[PBEsol] W3MoSe8 [P-6m2], on the lattice of W3MoS8: directionally averaged hole effective mass (harmonic mean) = 0.919 mₑ
[PBE] Ti4IrCu3 [P4/mmm] (remark: doubtful: it includes the strain energy of another functional's geometry): E_f = -0.26 eV/atom
[PBEsol] monoclinic Sc7Cl10 [#12], under biaxial strain of -0.5% in the (001) plane: V/N = 23.4 A^3/atom; vs experiment: unstrained Sc7Cl10 (C2/m): volume = 23.71 Å³/atom (diffraction)
[PBE] orthorhombic FeMnCs2S4 [#44], under biaxial strain of -3% in the (001) plane (remark: not the ground state): largest local magnetic moment (spin contribution) = 2.255 μB, E(ε) − E(0) = 6.469 meV per atom, mean in-plane stress σ∥ (positive = tensile) = -1.156 GPa
[PBEsol] hexagonal SnAgN [#186]: E_f = 0.29 eV/atom
[rev-vdW-DF2] trigonal GeSc4Te7 [#164]: E_f = -1.00 eV/atom
[r²SCAN] rhombohedral InBP2 [#160]: V/N = 18.3 A^3/atom
[WC] tetragonal ordered SrZr0.5Ti0.5O3 [#123], at 1.5 GPa: computed min. direct gap = 2.360 eV
[PBE] orthorhombic ordered CsAuI1.5Cl1.5 [#42], ε_[001] = +1.2%, uniaxial: computed min. direct gap = 0.640 eV
[LDA] trigonal Ga2InNAs2 [#156]: E_f = -0.05 eV/atom
[r²SCAN] tetragonal InCuAg [#107], ε_[001] = +0.5%, uniaxial: cell parameter a = 3.272 angstrom, c = 9.459 angstrom, ρ_calc = 9.389 g cm⁻³, mean nearest-neighbour distance = 2.730 angstrom, smallest first-neighbour distance of indium = 2.772 angstrom, longest In–neighbour distance in the first coordination sphere = 3.272 angstrom
[PBE+U] monoclinic Gd3Si2O8Cl [#15]: E_f = -3.57 eV/atom
[PBEsol] tetragonal NbTiO4 [#119], ε_[001] = +1.5%, uniaxial: near-Fermi-level density of states (DOS, window half-width ≈ 0.2 eV) = 0.586 states/eV per atom, spin polarization P close to the Fermi level = 65.28 %, largest local magnetic moment (spin contribution) = 0.429 μB, E(ε) − E(0) = 0.463 meV per atom, axial stress under uniaxial loading (tensile positive) = 1.127 GPa
[PBEsol] cubic MnTiLa2S6 [#225]: V/N = 19.4 A^3/atom
[WC] orthorhombic ordered Mg0.75Zn0.25O [#47]: V/N = 9.6 A^3/atom
[PBE] Al2GaNP2 [P3m1], at 3 GPa: cell parameter a = 3.641 angstrom, c = 8.945 angstrom, ρ_calc = 3.228 g cm⁻³, mean nearest-neighbour distance = 2.135 angstrom, smallest first-neighbour distance of gallium = 2.175 angstrom, longest Ga–neighbour distance in the first coordination sphere = 2.337 angstrom
[PET-MAD-S 1.6 (machine-learned potential)] trigonal ordered In0.25Ga0.125Al0.625N [#156], under biaxial strain of -1.6% in the (0001) plane: E(ε) − E(0) = 7.477 meV per atom, mean in-plane stress σ∥ (positive = tensile) = -6.499 GPa
[GW (G0W0@PBE)] Al2PSb [R3m]: computed energy band gap = 1.14 eV
[PET-OMat-S (machine-learned potential)] tetragonal VTmO4 [#141], ε_[110] = +1%, uniaxial: V/N = 13.3 A^3/atom; vs experiment: unstrained VTmO4 (I41/amd): volume = 12.66 Å³/atom (diffraction)
[PW91] rhombohedral ordered In0.5GaAl0.5O3 [#146]: computed energy band gap = 2.48 eV
[PBEsol] monoclinic ordered Zr0.5Ti0.5Nb2N3 [#5], under biaxial strain of -0.8% in the (001) plane: V/N = 10.4 A^3/atom
[PBE] monoclinic ordered Ge0.375Sn0.375Si0.25 [#8], at 3 GPa: cell parameter a = 10.35 angstrom, cell length b = 4.195 angstrom, c = 10.09 angstrom, ρ_calc = 4.776 g cm⁻³, mean nearest-neighbour distance = 2.483 angstrom, smallest first-neighbour distance of tin = 2.562 angstrom
[GFN1-xTB (tight binding)] In8P3As5 [P2]: min. optical phonon freq. at Γ (imag. as negative) = 25.24 cm^-1
[SCC-DFTB (tight binding)] hexagonal diamond Si [#194], under biaxial strain of +3% in the (0001) plane: computed energy band gap = 0.80 eV; vs experiment: unstrained Si (4-layer polytype, P63/mmc): band gap = 1.2 eV (optical transmission)
[PET-OMAD-S (machine-learned potential)] tetragonal Al2Ga3InP6 [#115]: V/N = 21.1 A^3/atom
[PBE] YGaAlN3 [Cm], +3% uniaxial strain along [100], other dimensions held: total (electronic + ionic) dielectric constant = 14.3
[r²SCAN] monoclinic ordered Ga0.5Al0.5As [#8]: computed energy band gap = 1.40 eV
[PBEsol] monoclinic Ge2Bi2Te5 [#8], +2% (010) biaxial strain, out-of-plane dimension fixed: directionally averaged hole effective mass (harmonic mean) = 0.224 mₑ, E(ε) − E(0) = 5.380 meV per atom, mean in-plane stress σ∥ (positive = tensile) = 1.344 GPa
[PBEsol] Y2GaAlO6 [P-6m2]: bulk elastic modulus = 179 GPa
[PET-MAD-S 1.6 (machine-learned potential)] ZnAu2Sb2 [I4/mmm]: E_f = 0.24 eV/atom
[PBE+D3(BJ)] monoclinic NbW3Se2Te6 [#6]: ρ_calc = 9.171 g cm⁻³, mean nearest-neighbour distance = 2.659 angstrom, cell parameter a = 6.342 angstrom, cell length b = 3.427 angstrom, c = 13.06 angstrom, β (conventional cell) = 90.07 °
[HSE06@PBE] monoclinic HgCd6PbSe8 [#6], under biaxial strain of +1% in the (001) plane: computed min. direct gap = 1.515 eV